Simulation summary

## NiZrO3 in R3c
SevenNet-l3i5 (machine-learned potential) results
bulk modulus K: 163 GPa

## monoclinic BiBaO3 in C2/m
r²SCAN results
cell parameter a: 10.65 Å
b lattice parameter: 6.156 Å
unit cell dimension c: 6.214 Å
crystallographic density D_x: 7.881 g cm⁻³
mean nearest-neighbor separation: 2.262 Å
∠(a, c) of the conventional cell: 125.3 °
measured: a = 4.354 Å (perovskite, pseudo-cubic cell parameter of monoclinic crystal, powder x-ray diffraction, on the paper's own axes); BiBaO3 (orthorhombic): density 7.88 g/cm³

## Zn2CdMg3Te6 in P3m1
revPBE results
remark: doubtful: it includes the strain energy of another functional's geometry
formation enthalpy: -0.68 eV atom⁻¹

## westerveldite (FeAs), at 5 GPa
DFT-LDA results
maximum local spin moment: 0.806 μ_B
measured: FeAs (MnP type, Pnma) at ambient pressure: ordered moment 0.5 μB (for Fe, double helix magnetic order)

## Al7V6Ba7 in P-3m1
GGA-PBE results
net magnetization: 0.00 μ_B/atom

## B2 GaCo in Pm-3m, +0.8% uniaxial strain along [111]
revPBE+SOC results
electronic DOS in a window of about ±0.2 eV centered on the Fermi energy: 0.609 states/eV per atom
mean Fermi speed: 2.516 10⁵ m/s

## B2 AlCo in Pm-3m
GGA-PBE results
formation enthalpy: -0.59 eV atom⁻¹
measured: formation enthalpy -26 kcal/mol (298 K)

## GaAl2P2As in Imm2, +4.5% shear strain between [001] and [100]
GFN1-xTB (tight binding) results
energy relative to the unstrained structure: 6.414 meV atom⁻¹
shearing stress (τ): 2.092 GPa

## CaCu5-type Pt5Nd, +2% uniaxial strain along [0001]
GGA-PBE results
cell parameter a: 5.384 Å
unit cell dimension c: 4.521 Å
crystallographic density D_x: 16.38 g cm⁻³
mean nearest-neighbor separation: 2.779 Å
smallest first-neighbour distance of neodymium: 3.109 Å
longest Nd bond length in the first coordination shell: 3.515 Å
measured: unstrained Pt5Nd (P6/mmm): a = 5.346, c = 4.392 Å (diffraction)

## InBiSe3, isolated sheet
GGA-PBE results
remark: doubtful: so small a gap may close between the k-points
calculated bandgap: 0.09 eV

## GeSn2N4 in P21/m
B3LYP results
calculated minimum direct band gap: 2.249 eV

## ZrSc2CaO6 in P4/mmm
SevenNet-0+D3(BJ) (machine-learned potential) results
formation enthalpy: -2.92 eV atom⁻¹

## ordered AlTa0.5Nb0.5N2O in P1, -0.8% uniaxial strain along [100]
GGA-PBE results
m_h* (harmonic average over directions): 2.288 m_0
energy relative to the unstrained structure: 0.419 meV atom⁻¹
uniaxial stress (+ tensile, − compressive): -0.969 GPa

## rock-salt SiC
PBE+D3 results
remark: doubtful: it includes the strain energy of another functional's geometry
ΔE (vs. Cm phase): -151.7 meV atom⁻¹

## Al6CuIr in P-6m2, at 6 GPa
RPBE results
cell volume per atom: 15.2 Å³/atom

## ZnSiN2 in P3m1, +1.5% biaxial strain in the (0001) plane
vdW-DF-cx results
cell volume per atom: 10.9 Å³/atom

## W2MgCaS8 in I-4
PET-OMAD-S (machine-learned potential) results
lowest zone-center optical phonon frequency (negative if imaginary): 37.65 cm^-1

## tetragonal TiBaO3, +2.4% biaxial strain in the (110) plane, other dimensions held
HSE results
calculated bandgap: 3.24 eV
measured: unstrained TiBaO3 (perovskite, P4mm): band gap 3.3 eV (approximate)

## Zn3Ba2As2O2 in I4/mmm
GGA-PBE results
remark: doubtful: it includes the strain energy of another functional's geometry
formation enthalpy: -1.27 eV atom⁻¹

## GeSi2N4 in Pm, +1.6% uniaxial strain along [001]
PBE+D3 results
calculated bandgap: 3.71 eV

## ZrGeSi2O8 in I-4, +0.75% biaxial strain in the (001) plane
SevenNet-0+D3(BJ) (machine-learned potential) results
energy relative to the unstrained structure: 1.307 meV atom⁻¹
average in-plane stress (tensile positive): 2.979 GPa

## MoPt2-type Ni2V, -1% uniaxial strain along [010]
GGA-PBEsol results
cell volume per atom: 11.0 Å³/atom
measured: unstrained Ni2V (Immm): volume 11.57 Å³/atom (diffraction)

## PbMg2Se2S in Cmc21
HSE06@PBE results
calculated bandgap: 2.79 eV

## Au2S3 in Fdd2
GGA-PBE results
cell volume per atom: 21.6 Å³/atom

## Al2YInN4 in Cm
PET-OMAD-S (machine-learned potential) results
remark: without LO-TO splitting
ω_max(Γ): 720 cm^-1

## rutile GeO2 in P42/mnm
HSE06@PBE results
calculated minimum direct band gap: 2.964 eV
measured: band gap 4.68 eV (rutile)

## GaBAs2 in P-4m2
r²SCAN results
cell volume per atom: 18.0 Å³/atom

## PdW2NbSi5 in Cm, on the lattice of NbW2GeSi5
r²SCAN results
mean nearest-neighbor separation: 2.583 Å
Pd-site bond length averaged over the 10 nearest neighbours: 2.742 Å

## cubic WO3, -0.8% biaxial strain in the (110) plane
PBE+rVV10L results
calculated minimum direct band gap: 1.613 eV
measured: unstrained WO3 (P21/c): smallest direct gap 3.5 eV (direct optical gap, photoelectrochemical)

## MgZn4O5 in R3m, +0.5% biaxial strain in the (0001) plane
SevenNet-0 (machine-learned potential) results
cell volume per atom: 12.5 Å³/atom

## NbKO3 in C2/m
GGA-PBEsol results
cell volume per atom: 15.6 Å³/atom
measured: NbKO3 (P4mm): volume 12.98 Å³/atom (diffraction)

## Li2AuAsS4 in P-42m
DFT-LDA results
remark: doubtful: the gap is so narrow that the bands may be inverted
electron effective mass m*: 0.52 m_0